crystal & symmetry & method & result & experiment \\
\hline
Ni$_{2}$Ta$_{4}$N & Fd$\bar{3}$m & DFT-r2SCAN & volume 13.7 Å3/atom & - \\
perovskite strontium stannate & Pnma & r2SCAN+rVV10 & magnetic moment per atom 0.00 μB/atom & - \\
YLuH$_{4}$ & P4/mmm & DFT-r2SCAN & magnetic moment per atom 0.00 μB/atom & - \\
cubic barium fluoride & - & PBE0 & theoretical smallest direct gap 9.62 eV; volumetric mass density 4.88 g/cm³ & smallest direct gap 11.0 eV (far-UV reflectance), density 4.89 g/cm³ (fluorite, single crystal) \\
LuCa$_{3}$Si$_{6}$ & Amm2 & DFT-r2SCAN & heat of formation -0.50 eV atom⁻¹ & - \\
Li4Ni3O3F4 & I4/mmm & r2SCAN+U & max. atomic moment 1.66 μ_B; μ_0M_s 0.00 T; energy by which FM order is favored over the best competing order -95 meV per magnetic atom & - \\
MgIr2Zn & Fm-3m & DFT-r2SCAN & bulk modulus B 193 GPa & - \\
Co$_{2}$MnSc$_{3}$C$_{3}$ & Cccm & DFT-r2SCAN & volume 13.4 Å3/atom & - \\
SnHgNb$_{4}$Ti$_{2}$ & Pmmm & DFT-r2SCAN & volumetric mass density 8.96 g/cm³; atomisation energy per atom 4.96 eV atom⁻¹; electronic density of states at the Fermi level N(E$_{F}$) 1.13 per eV per atom & - \\
Fe(OH)Cl & Cmc21 & r2SCAN+U+rVV10 & volumetric mass density 3.48 g/cm³; energy above the lowest-energy combination of other phases 47 meV/atom & - \\
RuZr$_{6}$Si$_{2}$ & I4/m & DFT-r2SCAN & theoretical energy gap 0.00 eV & - \\
Ga$_{2}$Ni$_{5}$Mg$_{3}$H$_{3}$ & P4/mmm & DFT-r2SCAN & magnetic moment per atom 0.00 μB/atom & - \\